Computed values

r2SCAN+rVV10 gives ZrCl (zirconium monochloride) (R3̄m) a mean Bader basin volume (Zr) of 19.8 Å³ and a mean Bader basin volume (Cl) of 25.3 Å³. r2SCAN predicts that BaYMg₄ (F4̄3m) has a states at the Fermi level per eV per atom of its element (Ba 5d) of 0.84 and a states at the Fermi level per eV per atom of its element (Y 4d) of 1.55. r2SCAN+SOC gives Cs₂Ag₂CaCl₆ (C2/m) a valence spin splitting of 0.00 meV, a valence spin splitting coefficient α of 0.00 eV Å, a conduction spin splitting of 0.00 meV and a conduction spin splitting coefficient α of 0.00 eV Å. r2SCAN+rVV10 gives the 121Sb Mössbauer effect in Ge₃SbSe₆ (P2₁/m) an isomer shift against InSb (Sb) of -5.35 mm/s, a quadrupole coupling (Sb) of 6.05 mm/s, a field gradient Vzz (Sb) of -13.8 ×10²¹ V/m² and a field gradient's asymmetry (Sb) of 0.40. r2SCAN gives Sr₇Ge₆ (Pnma) an elastic constant (C44) of 33.2 GPa, an elastic constant (C55) of 28.8 GPa and an elastic constant (C66) of 28.2 GPa. r2SCAN predicts that Ca₆RhGa₂ (P6̄2m) has a bulk modulus of 36 GPa. r2SCAN+rVV10 shifted to the HSE06 gap gives GaS (R3m) a refractive index at 589 nm (across c) of 2.64 and a refractive index at 589 nm (along c) of 2.62. In the lab, GaS (P63/mmc) shows a refractive index of 2.715 (at 633 nm). In the lab, GaS (beta, hexagonal layered, P63/mmc) shows a refractive index of 2.65 (single crystal, at 1000 nm, in the basal plane, 300 K, optical transmission and reflection). r2SCAN+rVV10 predicts that La₅Sb₃Br (P6₃/mcm) (remark: metallic, and in good metals electrons carry most of the heat) has an electronic thermal conductivity by Wiedemann Franz at 300 K (r2SCAN) of 9.4 W/(m K), a bulk over shear modulus of 1.67, a longitudinal sound speed of 4.04 km/s, a transverse sound speed of 2.33 km/s, a mean sound speed of 2.59 km/s, a Debye temperature of 247 K and a minimum lattice thermal conductivity of 0.50 W/(m K). r2SCAN gives Th(AsO₄)Br (C2/m) a nearest neighbours (As–O) of 1.66 Å, a nearest neighbours (Th–O) of 2.27 Å and a nearest neighbours (Th–Br) of 3.00 Å. r2SCAN predicts that K₂RhTe₃O₁₂ (R3̄m) has an electrons per atom (filled shells, K 3p) of 6.0, a band centre from the valence band top (filled shells, K 3p) of -12.60 eV, an electrons per atom (filled shells, Rh 4d) of 6.9, a band centre from the valence band top (filled shells, Rh 4d) of -3.40 eV, an electrons per atom (filled shells, Te 5s) of 0.7 and a band centre from the valence band top (filled shells, Te 5s) of -10.94 eV. r2SCAN predicts that Ti₂Co₂Sn (Cmmm) has a mean Bader charge (Ti) of 1.32 e, a mean Bader charge (Co) of -1.07 e and a mean Bader charge (Sn) of -0.50 e. r2SCAN gives Ti₄WRh₃ (P4/mmm) a unscreened plasma energy of free electrons of 4.18 eV, a least unscreened plasma energy over polarisations of 2.66 eV, a lowest plasmon of 12.03 eV, a plasmonic quality −ε1/ε2 at 633 nm of 0.04, a sunlight absorbed by an opaque piece of 40 % and a daylight through a 10 nm film of 21 %.